Calculated properties

Experimentally, ZnV2O6 (C2/m) has a band gap of 2.09 eV (powder, diffuse reflectance). HSE06 gives brannerite-type zinc metavanadate a theoretical band-gap energy of 3.82 eV. TASK predicts that tetragonal KBeAsO4 in I-4 has a theoretical band-gap energy of 6.62 eV.